- Sc2InGaO6 (R3): GW (G0W0 from PBE) calculated bandgap 4.46 eV
- AgCu2Au (P3m1), +2.4% biaxial strain in the (10-10) plane: revPBE (remark: doubtful) E(ε) − E(0) 7.095 meV/atom
- InSbTe₃, 2D sheet: PBEsol (remark: doubtful) vacuum work function 5.23 eV
- cesium silver scandium chloride (Cs₂AgScCl₆) (Fm3̄m, #225): SevenNet-0 (machine-learned potential) volume per atom 29.9 Å^3/atom
- Sn2GeSe3 (P-3m1), -1.5% biaxial strain in the (0001) plane: MACE-MPA-0 (machine-learned potential) volume per atom 25.6 Å^3/atom
- Co-Pd-Ni compound CoPdNi₂ (C2/m, #12), +2% [100] uniaxial strain: r²SCAN magnetization M 0.95 μ_B/atom
- Sr₂Br₃I (P6̄m2, #187), (101̄0) in-plane biaxial strain of +2.25%: GLLB-SC electron band mass 0.44 m_e
- niobium cobalt silicide (NbCoSi) (P6̄2m, #189): PET-OMat-S (machine-learned potential) volume per atom 13.6 Å^3/atom
- Al₃NPSb (P3m1, #156): LDA volume per atom 18.7 Å^3/atom
- Mg₃O₂Se (P3̄m1, #164): PBE volume per atom 13.1 Å^3/atom
- magnesium tin vanadium oxide (MgSnV₂O₈) (Amm2, #38): HSE03 calculated minimum vertical band gap 1.927 eV
- CuInSe₂ (copper indium selenide) (P4̄m2, #115), (001) in-plane biaxial strain of -2%: PBEsol+D3 lowest zone-centre optic mode frequency (negative when imaginary) 41.71 cm-1
- Cu (copper): PBEsol bulk modulus B 164 GPa; vs experiment: bulk modulus = 137.3 GPa (fcc, 300 K, resonant ultrasound spectroscopy)
- indium aluminum sulfide (InAlS₃) (R32, #155): SevenNet-l3i5 (machine-learned potential) second-order elastic constant C44 22.13 GPa, Poisson's ratio (Hill) 0.347, polycrystalline longitudinal elastic wave velocity vl 5.574 km s⁻¹, polycrystalline shear wave velocity 2.696 km s⁻¹, θD^el 331.3 K
- Hf₂CN (C2/m, #12), -1% [100] uniaxial strain: PET-OMat-S (machine-learned potential) volume per atom 12.1 Å^3/atom
- cubic Pb₂CoTeO₆, (001) in-plane biaxial strain of +3%: PBE (remark: not the ground state) volumetric mass density 8.562 g cm⁻³, mean distance to the closest neighbouring atom 2.139 Å, d_min(Pb–first shell) 2.855 Å, largest Pb–ligand distance in the first coordination shell 2.942 Å, strain component in the direction normal to (001) -3.311 %; vs experiment: unstrained Pb2CoTeO6 (cubic, Fm-3m): density = 8.994 g/cm³ (single crystal, X-ray density from cell)
- zirconium vanadium carbide (ZrVC₂) (P4/mmm, #123), lattice fixed to that of ZrTaC₂: PBEsol DOS near EF (about ±0.2 eV) 0.539 states/eV per atom, mean Fermi speed 3.642 10⁵ m/s, free-carrier plasma energy averaged over all directions 4.307 eV, in-plane Drude plasma frequency 3.890 eV, c-axis Drude plasma frequency 5.039 eV, mean ρ0 × λ over crystal directions 10.92 10⁻¹⁶ Ω m²
- GaAs (gallium monoarsenide): vdW-DF-cx (remark: without LO-TO splitting) maximum zone-center phonon frequency (no LO-TO splitting) 262 cm-1; vs experiment: highest zone-centre phonon = 267.5 cm⁻¹ (zone-centre TO phonon)
- GeZrO₃ (Amm2, #38): LDA calculated bandgap 2.44 eV
- δ-tungsten mononitride, (0001) in-plane biaxial strain of +2%: PBEsol volume per atom 10.3 Å^3/atom; vs experiment: unstrained WN (P-6m2): volume = 10.23 Å³/atom (diffraction)
- W-Mo compound W₇Mo (P4̄m2, #115): PW91 calculated bandgap 0.00 eV
- niobium tungsten selenide (NbWSe₄) (P3̄m1, #164): GFN1-xTB (tight binding) volume per atom 18.3 Å^3/atom
- AuCuO4 (Amm2), at 2 GPa: PBE+D3(BJ) volume per atom 10.9 Å^3/atom
- barium manganese tantalum oxide (Ba₂MnTaO₆) (P4/mmm, #123): PBE volume per atom 13.7 Å^3/atom
- barium lead tin oxide (Ba₂PbSnO₆) (Fm3̄m, #225): PBE volume per atom 15.4 Å^3/atom
- tetragonal PbTiO3 (P4mm), +0.75% biaxial strain in the (100) plane: PBEsol calculated minimum vertical band gap 2.269 eV
- A15 Nb3Si (Pm-3n): r²SCAN formation enthalpy -0.41 eV/atom
- Si2CGe (P3m1), +0.8% uniaxial strain along [11-20]: PBEsol volume per atom 15.1 Å^3/atom
- chromium vanadium oxide (CrVO₃) (R3, #146): PBE+rVV10L DOS near EF (about ±0.2 eV) 0.718 states/eV per atom, spin polarisation of the electronic states near the Fermi level 25.86 %, maximum local spin moment 2.537 μB
- tin copper oxide (SnCuO₂) (P4mm, #99): optB88-vdW second-order elastic constant C13 23.87 GPa, second-order elastic constant C33 13.53 GPa, second-order elastic constant C44 5.20 GPa, Poisson's ratio (Hill) 0.298
- barium silver arsenide (BaAgAs) (P6₃/mmc, #194), (101̄0) in-plane biaxial strain of -1.5%: MACE-MPA-0 (machine-learned potential) E(ε) − E(0) 3.528 meV/atom, mean in-plane normal stress in the tension-positive convention -1.377 GPa
- Ru-Ni-Co compound Ru₂NiCo (R3̄m, #166): PET-OMat-S (machine-learned potential) lowest zone-centre optic mode frequency (negative when imaginary) 95.88 cm-1